* hexagonal BaAg₅ in P6/mmm, no. 191: PBEsol unit-cell edge length a 5.734 Å, c-axis length 4.568 Å, ρ 8.639 g cm⁻³, ⟨dNN⟩ 2.902 Å, shortest Ba–neighbor distance in the first coordination shell 3.310 Å, maximum first-shell Ba–neighbour separation r_max 3.666 Å [experiment: a = 5.803, c = 4.612 Å (diffraction)]
* MgEr in Pm-3m: PBEsol ρ 5.829 g cm⁻³, ⟨dNN⟩ 3.285 Å, unit-cell edge length a 3.793 Å, average of the 8 shortest interatomic distances from the Er site 3.285 Å [experiment: a = 3.737 Å (powder, diffraction)]
* tetragonal MoH in P4₂/mmc, no. 131: TPSS calculated E_gap 0.0 eV
* cubic Ca₃CSe in Pm-3m, no. 221: PBEsol volume per atom 23 Å³/atom
* monoclinic Sb₄S₄BrI₃ in Pm, no. 6, ε_[001] = -0.5%, uniaxial: PBE+D3(BJ) unit-cell edge length a 8.397 Å, lattice constant b 4.031 Å, c-axis length 9.967 Å, ρ 5.296 g cm⁻³, ⟨dNN⟩ 2.696 Å, shortest S–neighbor distance in the first coordination shell 2.504 Å
* hexagonal LaPd₅ in P6/mmm, no. 191, in the unit cell of LaCo₅: PBE electronic density of states near the Fermi level (within about 0.2 eV) 0.590 states/eV per atom
* rhombohedral CuFeC₂O₆ in R-3, no. 148: r²SCAN+rVV10 volume per atom 9 Å³/atom
* ScGaO3 in R32, +1.2% biaxial strain in the (0001) plane: B3LYP+D3(BJ) calculated Eg (direct) 5.497 eV
* HfSiC2 in P3m1, -3% biaxial strain in the (0001) plane: PBE unit-cell edge length a 3.215 Å, c-axis length 16.95 Å, ρ 7.570 g cm⁻³, ⟨dNN⟩ 1.984 Å, shortest Si–neighbor distance in the first coordination shell 1.885 Å, maximum first-shell Si–neighbour separation r_max 1.953 Å
* hexagonal VSiC₂ in P6₃mc, no. 186, 5 GPa: PBEsol electronic density of states near the Fermi level (within about 0.2 eV) 0.512 states/eV per atom
* rhombohedral Au₂In₃Sb in R3m, no. 160: SCAN electronic density of states near the Fermi level (within about 0.2 eV) 0.328 states/eV per atom
* L12 MgAg₃ in Pm-3m, no. 221: EAM (force field) bulk modulus 84 GPa
* C15 ZrV2 in Fd-3m, -2.4% biaxial strain in the (001) plane: LDA volume per atom 15 Å³/atom [experiment: unstrained ZrV2 (Fd-3m): volume 17.15 Å³/atom (diffraction)]
* orthorhombic SnSi₃Ge₄ in Pmm2, no. 25: r2SCAN unit-cell edge length a 4.015 Å, lattice constant b 8.045 Å, c-axis length 5.678 Å, ρ 4.468 g cm⁻³, ⟨dNN⟩ 2.426 Å, shortest Sn–neighbor distance in the first coordination shell 2.583 Å
* trigonal Cu₂AuCl₃ in P-3m1, no. 164: SevenNet-l3i5 (machine-learned potential) formation energy per atom -0.2 eV atom⁻¹
* monoclinic Fe₃CoB₄ in Pm, no. 6: PBE electronic density of states near the Fermi level (within about 0.2 eV) 0.691 states/eV per atom, spin polarization P close to the Fermi level -73.74 %, largest local spin magnetic moment μ_spin 1.219 μ_B